{"compound": "fcc metallic silver", "method": "TPSS", "atomic volume [A^3/atom]": 17.1, "expt.": "volume 17.05 Å³/atom (293 K, diffraction)"}
{"compound": "Cs4IBr3", "space_group": "Im-3m", "method": "PET-OMAD-S (machine-learned potential)", "Hill shear modulus [GPa]": 8.41, "Hill-averaged Young's modulus [GPa]": 21.09, "highest phonon frequency at q = 0 for the cell used in the calculation [cm⁻¹]": 83.65, "ΔE_mix vs. Pm-3m CsBr and Pm-3m CsI [meV atom⁻¹]": 12.15, "polycrystalline Poisson's ratio ν (Hill average)": 0.255, "longitudinal wave speed c_L in a polycrystal [km/s]": 2.346}
{"compound": "alpha-calcium metal", "method": "DFT (LDA)", "density of states N(E) averaged over approximately E_F ± 0.4 eV [states/eV per atom]": 1.229, "Hill shear modulus [GPa]": 7.70, "Hill-averaged Young's modulus [GPa]": 20.35, "c11 [GPa]": 23.79, "c12 [GPa]": 16.65, "c44 [GPa]": 12.80, "expt.": "shear modulus 7.85 GPa (348 K), Young's modulus 19.6 GPa (α (fcc)), C11 22.8 GPa (single crystal), C12 18.22 GPa (inelastic neutron scattering), C44 16.3 GPa (fcc, single crystal, 295 K)"}
{"compound": "trigonal CaMg2Bi2", "space_group": "No. 164", "method": "PBEsol+D3(BJ)", "atomic volume [A^3/atom]": 28.0, "expt.": "volume 29.57 Å³/atom (173 K, diffraction)"}
{"compound": "rock-salt columbium carbide", "method": "DFT-r2SCAN", "remark": "without LO-TO splitting", "highest Γ-point phonon frequency [cm⁻¹]": 511, "expt.": "zone-centre TO phonon 17 THz (zone-centre optical mode, TO and LO not distinguished)"}
{"compound": "defect chalcopyrite zinc gallium telluride", "method": "DFT-PBEsol", "bulk modulus B_0 [GPa]": 35, "expt.": "ZnGa2Te4 (alloy, I-42m): bulk modulus 39.8 GPa (295 K, diamond-anvil X-ray diffraction to 12.1 GPa)"}
{"compound": "L12 YIn3", "method": "DFT-PBEsol", "atomic volume [A^3/atom]": 23.8, "expt.": "volume 24.33 Å³/atom (diffraction)"}
{"compound": "hexagonal KZnP", "space_group": "No. 187", "method": "SCAN", "reciprocal of the direction-averaged inverse hole effective mass [m₀]": 0.256}
{"compound": "SnZrSe4", "space_group": "I-4", "method": "DFT-PBEsol", "theoretical density [g cm⁻³]": 4.793, "avg. NN distance r_NN [Å]": 2.541, "lattice constant a [Å]": 5.777, "cell length c [Å]": 10.92, "Zr-site bond length averaged over the 4 nearest neighbours [Å]": 2.539}
{"compound": "trigonal GaBP2", "space_group": "No. 156", "system": "biaxial ε_∥ = +1%, (0001) plane", "method": "SevenNet-l3i5 (machine-learned potential)", "atomic volume [A^3/atom]": 16.1}
{"compound": "rock-salt scandium monoselenide", "space_group": "No. 225", "method": "DFT (LDA)", "atomic volume [A^3/atom]": 19.0, "expt.": "volume 20.09 Å³/atom (diffraction)"}
{"compound": "halite (common salt)", "method": "DFT-PBEsol", "remark": "without LO-TO splitting", "highest Γ-point phonon frequency [cm⁻¹]": 167, "expt.": "NaCl (Fm-3m): highest zone-centre phonon 164 cm⁻¹ (film, far-infrared transmission)"}
{"compound": "villiaumite (sodium fluoride)", "method": "SCAN", "calculated energy band gap [eV]": 7.04, "expt.": "band gap 11.5 eV"}
{"compound": "RuB2-type osmium diboride", "system": "biaxial ε_∥ = -1.2%, (010) plane", "method": "DFT-PBEsol", "density of states N(E) averaged over approximately E_F ± 0.2 eV [states/eV per atom]": 0.194, "unscreened plasma energy averaged over polarisation directions [eV]": 4.591, "ρ_0λ averaged over transport directions [10⁻¹⁶ Ω m²]": 15.26, "energy difference ΔE with respect to the unstrained lattice [meV atom⁻¹]": 5.708, "avg. in-plane stress (+ = tension) [GPa]": -8.737}
{"compound": "AlB2-type molybdenum diboride", "system": "at p = 16 GPa", "method": "DFT-PBE", "calculated energy band gap [eV]": 0.00, "expt.": "MoB2 (hexagonal, P6/mmm) at ambient pressure: band gap 0 eV (metallic, no gap)"}
{"compound": "zircon-type lutetium orthoarsenate", "method": "DFT-PBEsol", "remark": "without LO-TO splitting", "highest Γ-point phonon frequency [cm⁻¹]": 867, "expt.": "highest zone-centre phonon 905 cm⁻¹ (polarised Raman)"}
{"compound": "trigonal AgSn", "space_group": "No. 164", "system": "at the lattice parameters of AgAl", "method": "DFT (LDA)", "remark": "doubtful", "density of states N(E) averaged over approximately E_F ± 0.2 eV [states/eV per atom]": 0.357, "average band velocity magnitude at E_F [10⁵ m/s]": 10.31}
{"compound": "strontiofluorite (strontium difluoride)", "method": "PBE0@PBE", "calculated energy band gap [eV]": 9.92}
{"compound": "tetragonal Zr2Ni", "space_group": "No. 140", "system": "+1.2% uniaxial deformation along [100]", "method": "DFT (LDA)", "density of states N(E) averaged over approximately E_F ± 0.2 eV [states/eV per atom]": 1.031}
{"compound": "rhombohedral elemental antimony", "space_group": "No. 166", "system": "biaxial ε_∥ = -1%, (10-10) plane", "method": "PET-OMAD-S (machine-learned potential)", "atomic volume [A^3/atom]": 29.4, "expt.": "unstrained Sb (R-3m): volume 30.14 Å³/atom (diffraction)"}
{"compound": "cubic ordered LiI0.25Br0.75", "space_group": "No. 221", "method": "DFT (LDA)", "orientationally averaged electronic relative permittivity ε_r,∞": 3.879, "zero-frequency electronic refractive index (directional average)": 1.969, "birefringence Δn (n_e − n_o)": 0.000}
{"compound": "chalcopyrite-type LiPN2", "method": "DFT-PBE", "enthalpy of formation [eV per atom]": -0.76}
{"compound": "trigonal ordered Ga0.75Al0.25P", "space_group": "No. 156", "method": "GW (G₀W₀@PBE)", "calculated energy band gap [eV]": 2.11}
{"compound": "Zr2CN", "space_group": "P4/mmm", "method": "DFT-r2SCAN", "density of states N(E) averaged over approximately E_F ± 0.2 eV [states/eV per atom]": 0.230, "average band velocity magnitude at E_F [10⁵ m/s]": 8.717}